First-principles data

With r2SCAN meta-GGA, we obtain for Ag3HgAsO4 (space group #1) a conduction-band density of states effective mass of 0.36 m0, an effective electron mass mn* in the direction of lowest mass of 0.22 m0, a maximum directional electron effective mass of 0.52 m0, a CB to CB+1 separation ΔE at the CBM k-point of 3.57 eV, a valence-band DOS effective mass of 1.94 m0 and a smallest principal effective mass of holes of 0.67 m0.
Calculations on tetragonal SiS2 (space group I-42d) with r2SCAN meta-GGA yield a conduction-band density of states effective mass of 0.54 m0, an effective electron mass mn* in the direction of lowest mass of 0.39 m0, a maximum directional electron effective mass of 0.64 m0, a CB to CB+1 separation ΔE at the CBM k-point of 1.25 eV, a valence-band DOS effective mass of 3.28 m0 and a smallest principal effective mass of holes of 1.32 m0.
With r2SCAN meta-GGA, we obtain for Ca2BeN2 (space group I4/mmm) a conduction-band density of states effective mass of 0.36 m0, an effective electron mass mn* in the direction of lowest mass of 0.28 m0, a maximum directional electron effective mass of 0.43 m0, a CB to CB+1 separation ΔE at the CBM k-point of 1.58 eV, a valence-band DOS effective mass of 2.92 m0 and a smallest principal effective mass of holes of 0.76 m0.
With r2SCAN meta-GGA, we obtain for SbSeI (space group #62) a conduction-band density of states effective mass of 0.98 m0, an effective electron mass mn* in the direction of lowest mass of 0.21 m0, a maximum directional electron effective mass of 0.84 m0, a CB to CB+1 separation ΔE at the CBM k-point of 0.16 eV, a valence-band DOS effective mass of 2.97 m0 and a smallest principal effective mass of holes of 0.77 m0.
With r2SCAN+D4, we obtain for AsTeI (space group #11) a conduction-band density of states effective mass of 0.50 m0, a minimum energy separation to the next conduction band for states near the CBM of 0.71 eV, an effective electron mass mn* in the direction of lowest mass of 0.20 m0, a maximum directional electron effective mass of 0.74 m0, a CB to CB+1 separation ΔE at the CBM k-point of 0.87 eV and a valence-band DOS effective mass of 3.28 m0.
With r2SCAN meta-GGA, we obtain for alpha-MnSe (space group Fm-3m) a conduction-band density of states effective mass of 2.54 m0, an effective electron mass mn* in the direction of lowest mass of 1.19 m0, a maximum directional electron effective mass of 1.19 m0, a CB to CB+1 separation ΔE at the CBM k-point of 0.37 eV, a valence-band DOS effective mass of 0.82 m0 and a smallest principal effective mass of holes of 0.38 m0.
With r2SCAN meta-GGA, we obtain for alpha-As2Te3 a conduction-band density of states effective mass of 0.55 m0, a smallest principal electron effective mass from r2SCAN of 0.07 m0, a me* (r2SCAN, heaviest direction) of 1.22 m0, a CB to CB+1 separation ΔE at the CBM k-point of 0.57 eV, a valence-band DOS effective mass of 0.59 m0 and a smallest principal effective mass of holes of 0.13 m0. In experiments on it, the electron mass is 0.36 m_e (300 K) and the hole mass is 0.5 m_e.
Calculations on NaNbS3 (space group #33) with r2SCAN+rVV10 yield a conduction-band density of states effective mass of 1.09 m0, an effective electron mass mn* in the direction of lowest mass of 0.45 m0, a maximum directional electron effective mass of 1.61 m0, a CB to CB+1 separation ΔE at the CBM k-point of 0.19 eV, a valence-band DOS effective mass of 1.49 m0 and a smallest principal effective mass of holes of 0.71 m0.
With r2SCAN+rVV10, we obtain for beta-BiI a conduction-band density of states effective mass of 0.38 m0, an effective electron mass mn* in the direction of lowest mass of 0.11 m0, a maximum directional electron effective mass of 2.27 m0, a CB to CB+1 separation ΔE at the CBM k-point of 0.63 eV, a valence-band DOS effective mass of 1.53 m0 and a smallest principal effective mass of holes of 0.52 m0. When it is measured, the electron mass is 0.15 m_e (2.6e+18 carriers per cm³, in the basal plane, Shubnikov-de Haas cyclotron mass).
Calculations on Ag2PdCl6 (space group #162) with r2SCAN meta-GGA yield a conduction-band density of states effective mass of 2.732 m0, an effective electron mass mn* in the direction of lowest mass of 0.496 m0, a maximum directional electron effective mass of 1.157 m0, a CB to CB+1 separation ΔE at the CBM k-point of 0.09 eV, a valence-band DOS effective mass of 1.687 m0 and a smallest principal effective mass of holes of 0.946 m0.
Calculations on ZnHfS3 (space group #36) with r2SCAN+rVV10 yield a conduction-band density of states effective mass of 2.32 m0, an effective electron mass mn* in the direction of lowest mass of 0.32 m0, a maximum directional electron effective mass of 5.81 m0, a CB to CB+1 separation ΔE at the CBM k-point of 0.29 eV, a valence-band DOS effective mass of 2.46 m0 and a smallest principal effective mass of holes of 0.83 m0.
Calculations on Cs2SrTa2O7 (space group #166) with r2SCAN meta-GGA yield a conduction-band density of states effective mass of 0.59 m0, an effective electron mass mn* in the direction of lowest mass of 0.49 m0, a maximum directional electron effective mass of 0.67 m0, a CB to CB+1 separation ΔE at the CBM k-point of 1.27 eV, a valence-band DOS effective mass of 7.29 m0 and a smallest principal effective mass of holes of 4.70 m0.
Calculations on LiCa3Cu2As3 (space group #38) with r2SCAN meta-GGA yield a conduction-band density of states effective mass of 0.18 m0, an effective electron mass mn* in the direction of lowest mass of 0.16 m0, a maximum directional electron effective mass of 0.30 m0, a CB to CB+1 separation ΔE at the CBM k-point of 0.76 eV, a valence-band DOS effective mass of 0.31 m0 and a smallest principal effective mass of holes of 0.12 m0.
With r2SCAN+rVV10, we obtain for SrCaSn (space group #62) a conduction-band density of states effective mass of 0.38 m0, an effective electron mass mn* in the direction of lowest mass of 0.11 m0, a maximum directional electron effective mass of 0.81 m0, a CB to CB+1 separation ΔE at the CBM k-point of 0.81 eV, a valence-band DOS effective mass of 1.03 m0 and a smallest principal effective mass of holes of 0.23 m0.
Calculations on tetragonal RbCrF3 perovskite (space group #140) with r2SCAN+rVV10 yield a conduction-band density of states effective mass of 6.94 m0, an effective electron mass mn* in the direction of lowest mass of 1.20 m0, a maximum directional electron effective mass of 9.08 m0, a CB to CB+1 separation ΔE at the CBM k-point of 0.44 eV, a valence-band DOS effective mass of 13.13 m0 and a smallest principal effective mass of holes of 3.04 m0.
With r2SCAN meta-GGA, we obtain for RbLiO (space group #129) a conduction-band density of states effective mass of 0.42 m0, an effective electron mass mn* in the direction of lowest mass of 0.42 m0, a maximum directional electron effective mass of 0.43 m0, a CB to CB+1 separation ΔE at the CBM k-point of 2.74 eV, a valence-band DOS effective mass of 7.09 m0 and a smallest principal effective mass of holes of 2.68 m0.
With r2SCAN+rVV10, we obtain for α-GaGeTe a conduction-band density of states effective mass of 0.86 m0, an effective electron mass mn* in the direction of lowest mass of 0.22 m0, a maximum directional electron effective mass of 0.24 m0, a CB to CB+1 separation ΔE at the CBM k-point of 0.62 eV, a valence-band DOS effective mass of 0.36 m0 and a smallest principal effective mass of holes of 0.09 m0.
With r2SCAN+rVV10, we obtain for MgMn2Sb2 (space group #164) a conduction-band density of states effective mass of 1.18 m0, an effective electron mass mn* in the direction of lowest mass of 0.58 m0, a maximum directional electron effective mass of 0.72 m0, a CB to CB+1 separation ΔE at the CBM k-point of 0.62 eV, a valence-band DOS effective mass of 2.73 m0 and a smallest principal effective mass of holes of 0.43 m0.
With r2SCAN meta-GGA, we obtain for NaSbI4 (space group #12) a conduction-band density of states effective mass of 0.53 m0, an effective electron mass mn* in the direction of lowest mass of 0.18 m0, a maximum directional electron effective mass of 2.49 m0, a CB to CB+1 separation ΔE at the CBM k-point of 0.52 eV, a valence-band DOS effective mass of 4.34 m0 and a smallest principal effective mass of holes of 1.43 m0.
Calculations on Na2CdGeO4 (space group #7) with r2SCAN meta-GGA yield a conduction-band density of states effective mass of 0.38 m0, an effective electron mass mn* in the direction of lowest mass of 0.37 m0, a maximum directional electron effective mass of 0.40 m0, a CB to CB+1 separation ΔE at the CBM k-point of 3.21 eV, a valence-band DOS effective mass of 14.43 m0 and a smallest principal effective mass of holes of 6.72 m0.
Calculations on ScIn(BO3)2 (space group #148) with r2SCAN meta-GGA yield a conduction-band density of states effective mass of 0.73 m0, an effective electron mass mn* in the direction of lowest mass of 0.68 m0, a maximum directional electron effective mass of 0.97 m0, a CB to CB+1 separation ΔE at the CBM k-point of 0.71 eV, a valence-band DOS effective mass of 4.33 m0 and a smallest principal effective mass of holes of 1.43 m0.
With r2SCAN+rVV10, we obtain for Li10AuN3 (space group #47) a conduction-band density of states effective mass of 0.74 m0, an effective electron mass mn* in the direction of lowest mass of 0.14 m0, a maximum directional electron effective mass of 1.87 m0, a CB to CB+1 separation ΔE at the CBM k-point of 0.98 eV, a valence-band DOS effective mass of 2.48 m0 and a smallest principal effective mass of holes of 0.72 m0.
With r2SCAN+D4, we obtain for CuHgSeCl (space group Pbam) a conduction-band density of states effective mass of 0.34 m0, a minimum energy separation to the next conduction band for states near the CBM of 0.22 eV, an effective electron mass mn* in the direction of lowest mass of 0.32 m0, a maximum directional electron effective mass of 0.44 m0, a CB to CB+1 separation ΔE at the CBM k-point of 0.30 eV and a valence-band DOS effective mass of 1.69 m0.
Calculations on ZnIn2S4 (space group P3m1) with r2SCAN+rVV10 yield a conduction-band density of states effective mass of 0.18 m0, an effective electron mass mn* in the direction of lowest mass of 0.16 m0, a maximum directional electron effective mass of 0.20 m0, a CB to CB+1 separation ΔE at the CBM k-point of 1.50 eV, a valence-band DOS effective mass of 2.45 m0 and a smallest principal effective mass of holes of 0.55 m0.
Calculations on MgIn2Si2O8 (space group #14) with r2SCAN meta-GGA yield a conduction-band density of states effective mass of 0.39 m0, an effective electron mass mn* in the direction of lowest mass of 0.37 m0, a maximum directional electron effective mass of 0.45 m0, a CB to CB+1 separation ΔE at the CBM k-point of 1.79 eV, a valence-band DOS effective mass of 16.75 m0 and a smallest principal effective mass of holes of 2.98 m0.
With r2SCAN meta-GGA, we obtain for BaO (space group #63) a conduction-band density of states effective mass of 0.95 m0, an effective electron mass mn* in the direction of lowest mass of 0.48 m0, a maximum directional electron effective mass of 0.69 m0, a CB to CB+1 separation ΔE at the CBM k-point of 1.03 eV, a valence-band DOS effective mass of 3.44 m0 and a smallest principal effective mass of holes of 1.40 m0. In the lab, BaO (phase not stated) shows an electron mass of 0.59 m_e (600 K, Hall mobility).
With r2SCAN+rVV10, we obtain for SiSe2 (space group Pna21) a conduction-band density of states effective mass of 2.89 m0, an effective electron mass mn* in the direction of lowest mass of 0.39 m0, a maximum directional electron effective mass of 4.56 m0, a CB to CB+1 separation ΔE at the CBM k-point of 0.53 eV, a valence-band DOS effective mass of 1.90 m0 and a smallest principal effective mass of holes of 0.57 m0.
With r2SCAN+rVV10, we obtain for ZrGeTe3Se (space group Cmc21) a conduction-band density of states effective mass of 0.97 m0, an effective electron mass mn* in the direction of lowest mass of 0.41 m0, a maximum directional electron effective mass of 0.87 m0, a CB to CB+1 separation ΔE at the CBM k-point of 0.00 eV, a valence-band DOS effective mass of 0.63 m0 and a smallest principal effective mass of holes of 0.46 m0.
With r2SCAN meta-GGA, we obtain for Si17N21 (space group #12) a conduction-band density of states effective mass of 0.97 m0, an effective electron mass mn* in the direction of lowest mass of 0.47 m0, a CB to CB+1 separation ΔE at the CBM k-point of 0.05 eV, a valence-band DOS effective mass of 1.78 m0, a smallest principal effective mass of holes of 0.38 m0 and a splitting between the top two valence bands at the VBM of 0.61 eV.
Calculations on CrAsS (space group #31) with r2SCAN+rVV10 yield a conduction-band density of states effective mass of 1.31 m0, an effective electron mass mn* in the direction of lowest mass of 0.48 m0, a maximum directional electron effective mass of 1.55 m0, a CB to CB+1 separation ΔE at the CBM k-point of 0.36 eV, a valence-band DOS effective mass of 0.83 m0 and a smallest principal effective mass of holes of 0.25 m0.
With r2SCAN+rVV10, we obtain for VBr3 (space group #148) a conduction-band density of states effective mass of 8.18 m0, an effective electron mass mn* in the direction of lowest mass of 6.02 m0, a maximum directional electron effective mass of 15.75 m0, a CB to CB+1 separation ΔE at the CBM k-point of 0.06 eV, a valence-band DOS effective mass of 12.31 m0 and a smallest principal effective mass of holes of 7.58 m0.
With r2SCAN+rVV10, we obtain for HgGeSe3 (space group #20) a conduction-band density of states effective mass of 0.15 m0, an effective electron mass mn* in the direction of lowest mass of 0.14 m0, a maximum directional electron effective mass of 0.19 m0, a CB to CB+1 separation ΔE at the CBM k-point of 0.58 eV, a valence-band DOS effective mass of 1.18 m0 and a smallest principal effective mass of holes of 0.43 m0.